{"compound": "La3Ag2Al", "space_group": "P-3m1", "method": "LAK", "remark": "doubtful: it includes the strain energy of another functional's geometry", "energy of formation [eV/atom]": -0.28}
{"compound": "trigonal WNbS₂Se₂", "space_group": "P3m1, no. 156", "method": "DFT-LDA", "density of states within about 0.2 eV of the Fermi level [states/eV per atom]": 0.486}
{"compound": "orthorhombic BaSr₃SSe₃", "space_group": "Pmmm, no. 47", "method": "DFT (PBEsol)", "remark": "doubtful", "mean electron mass [m_e]": 0.39}
{"compound": "CaPtAs2O8", "space_group": "C2/m", "system": "+2% biaxial strain in the (001) plane", "method": "PBE0", "computed band gap [eV]": 3.97}
{"compound": "orthorhombic RbInSe", "space_group": "Cmcm, no. 63", "method": "HISS", "computed band gap [eV]": 0.56}
{"compound": "HgZn2Te3", "space_group": "C2221", "method": "DFT (PBEsol)", "volume [Å³/atom]": 29.9}
{"compound": "CeAgGe", "space_group": "P63mc", "method": "HISS", "net moment [μB/atom]": 0.34}
{"compound": "ScTaO4", "space_group": "C2/c", "system": "-3.6% biaxial strain in the (001) plane, other dimensions held", "method": "hybrid DFT (HSE06)", "computed smallest direct gap [eV]": 5.570, "energy relative to the unstrained cell [meV/atom]": 37.29, "mean in-plane stress, positive in tension [GPa]": -16.83}
{"compound": "B20 RuSi", "system": "ε = +3% along [001], all other strain components zero", "method": "hybrid DFT (HSE06)", "computed band gap [eV]": 0.62, "lab value": "unstrained RuSi (P213): band gap 0.31 eV (activated resistivity)"}
{"compound": "VGe2", "space_group": "I4/mmm", "method": "DFT (PBEsol)", "lowest optical phonon at the zone centre (negative if imaginary) [cm⁻¹]": 171.2}
{"compound": "Zn2Cd3SSe4", "space_group": "Imm2", "system": "+1.5% biaxial strain in the (001) plane", "method": "DFT (PBEsol)", "lowest optical phonon at the zone centre (negative if imaginary) [cm⁻¹]": 38.89}
{"compound": "rhombohedral CrB₂", "space_group": "R3̄m, no. 166", "method": "DFT (r2SCAN)", "volume [Å³/atom]": 7.7, "lab value": "CrB2 (P6/mmm): volume 7.82 Å³/atom (diffraction)"}
{"compound": "monoclinic BeZn₄Se₂Te₃", "space_group": "Cm, no. 8", "method": "DFT (r2SCAN)", "energy of formation [eV/atom]": -0.65}
{"compound": "orthorhombic Ba₂Cd₂Au₄ZnCu", "space_group": "C222, no. 21", "method": "DFT (PBEsol)", "remark": "without LO-TO splitting", "top optical phonon [cm-1]": 147}
{"compound": "monoclinic AuCu₃O₂", "space_group": "P2, no. 3", "method": "LDA+U", "mean electron mass [m_e]": 0.74}
{"compound": "tetragonal Li₂ScGaS₄", "space_group": "I4̄, no. 82", "method": "r2SCAN+D3(BJ)-ATM", "mean electron mass [m_e]": 0.81}
{"compound": "trigonal ordered Si₀.₅Ge₀.₂₅Sn₀.₂₅", "space_group": "P3m1, no. 156", "method": "SCAN", "volume [Å³/atom]": 23.9}
{"compound": "hexagonal InBiO₂", "space_group": "P6₃/mmc, no. 194", "method": "hybrid DFT (HSE06)", "energy of formation [eV/atom]": -1.16}
{"compound": "SrPt2Zn3", "space_group": "P6/mmm", "method": "DFT (r2SCAN)", "resistivity times mean free path, ρλ (along c) [10⁻¹⁶ Ω m²]": 7.067}
{"compound": "tetragonal Ca₂PtInN", "space_group": "P4/mmm, no. 123", "method": "DFT (PBEsol)", "volume [Å³/atom]": 19.6}
{"compound": "tetragonal NaCu₂VSe₄", "space_group": "P4̄2m, no. 111", "method": "r2SCANh", "computed band gap [eV]": 1.56}
{"compound": "tetragonal MoSnS₄", "space_group": "I4̄, no. 82", "method": "r2SCAN+rVV10", "remark": "doubtful: the gap is so narrow that the bands may be inverted", "hole mass (harmonic mean over directions) [m_e]": 0.293}
{"compound": "VTiSiC3", "space_group": "P3m1", "system": "+3.6% shear strain between [11-20] and [1-100]", "method": "PET-OMAD-S (machine-learned potential)", "lowest optical phonon at the zone centre (negative if imaginary) [cm⁻¹]": 113.5}
{"compound": "trigonal BaYCu₂Ge₂", "space_group": "P3̄m1, no. 164", "method": "DFT (PBEsol)", "density of states within about 0.2 eV of the Fermi level [states/eV per atom]": 0.426, "shear modulus (Hill average) [GPa]": 41.55, "Young's modulus (Hill average) [GPa]": 103.8, "elastic constant C11 [GPa]": 150.1, "elastic constant C12 [GPa]": 28.63, "elastic constant C13 [GPa]": 44.51}